Simulation summary

At the rVV10 level, SnCdSeTe [Pmn21] (on the lattice of SnGeSeTe) shows a mean nearest-neighbour distance of 2.811 Å and a mean distance d_avg of the 3 nearest atoms from the Cd site of 2.895 Å.

According to DFT-PBEsol, SrCuGe3 [No. 107] has a length of lattice vector a of 4.428 Å, a c lattice constant of 9.942 Å, a mass density of 6.287 g cm⁻³ and a mean nearest-neighbour distance of 2.610 Å.

At the HISS level, Ru3Al5 [No. 107] shows a DOS within ~0.2 eV of E_F of 0.214 states/eV per atom.

At the DFT-PBEsol level, stannite CuZn2GaSe4 [No. 121] shows a cell volume per atom of 21.9 Å^3/atom.

At the mBEEF level, HfCuIn [No. 186] shows a calculated VBM–CBM gap of 0.00 eV.

At the WC level, La3SnO [No. 221] (+0.8% biaxial strain in the (001) plane) shows a DOS within ~0.2 eV of E_F of 1.035 states/eV per atom.

At the DFT-PBEsol level, LaScPt2Zn [I-4m2] (+3% biaxial strain in the (001) plane) shows a lowest optical phonon frequency at Γ (imaginary shown as negative) of 67.72 1/cm.

At the DFT-HSE06 level, CsKRb2Mg4P4 [No. 107] shows a calculated min. direct gap of 2.321 eV, a hole conductivity effective mass (directional harmonic mean) of 0.739 m_e, a Voigt–Reuss–Hill shear modulus of 18.86 GPa, an E_Hill of 45.13 GPa, a single-crystal elastic constant C11 of 73.13 GPa and a single-crystal elastic constant C12 of 8.85 GPa.

At the DFT-HSE06 level, RhGaS [No. 31] (+2% uniaxial strain along [010], other dimensions held) shows a calculated min. direct gap of 1.046 eV, an elastic strain energy of 4.985 meV atom⁻¹ and a σ (uniaxial, tension positive) of 4.898 GPa.

At the DFT-HSE06 level, SrMgO2 [No. 123] shows a calculated VBM–CBM gap of 3.43 eV.

At the r²SCAN+rVV10 level, stannite Cu2MnSnSe4 [I-42m] (+1% biaxial strain in the (001) plane) shows a net magnetization of 0.62 μ_B/atom.

At the PBEsol+D3(BJ) level, HInO2 [No. 160] (remark: doubtful) shows a calculated min. direct gap of 2.249 eV. When HInO2 (Pmn21) is measured, the optical gap is 3.7 eV (at an unstated temperature, by diffuse reflectance, on a powder).

According to DFT-PBEsol, SrCa2Cu [No. 99] has a cell volume per atom of 32.5 Å^3/atom.

At the AM05 level, PdCuSb2 [No. 164] shows a cell volume per atom of 19.6 Å^3/atom.

At the DFT-PBEsol level, NiAu2Ga [No. 47] (remark: without LO-TO splitting) shows a highest optical phonon frequency at Γ of 193 1/cm.

At the evGW@r²SCAN level, ScAlN2 [No. 156] shows a calculated VBM–CBM gap of 4.81 eV.

At the PET-OMat-S (machine-learned potential) level, InAl3P2As2 [No. 38] (+3.6% uniaxial strain along [100]) shows an elastic strain energy of 8.945 meV atom⁻¹ and a σ (uniaxial, tension positive) of 3.363 GPa.

According to DFT-r2SCAN, NaLiTe [P42/mmc] has a formation enthalpy of -1.12 eV atom⁻¹.

At the DFT (LDA) level, Ga2AlAsSb2 [No. 156] (+1.5% uniaxial strain along [0001]) shows a calculated VBM–CBM gap of 0.00 eV.

At the DFT-PBEsol level, SrCaMgAsSb [No. 36] shows a cell volume per atom of 28.8 Å^3/atom.

According to DFT-HSE06, Cs2SrZn2S4 [No. 12] has a calculated VBM–CBM gap of 3.42 eV.

According to r²SCAN+D3(BJ)-ATM, KN3 [No. 166] (+4.5% shear strain between [1-100] and [11-20]) has a lowest optical phonon frequency at Γ (imaginary shown as negative) of 124.2 1/cm, an average high-frequency dielectric constant of 2.165 and a long-wavelength index of refraction (isotropic average) of 1.472. When unstrained KN3 (I4/mcm) is measured, the electronic permittivity is 2.3.

At the HISS+SOC level, InAlP2 [No. 115] shows a calculated min. direct gap of 2.400 eV. Measurements on In0.5Al0.5P (zincblende random alloy, F-43m) find a smallest direct gap of 2.6 eV (film, low-temperature optical absorption).

According to PBEsol+DMFT, V2Fe [No. 164] (at 2.5 GPa) has a maximum PM-phase persistent d-shell moment of 0.188 μ_B, a highest instantaneous on-site magnetic moment of the d electrons of 1.864 μ_B and a quasi-particle mass in units of the bare band mass of 1.285.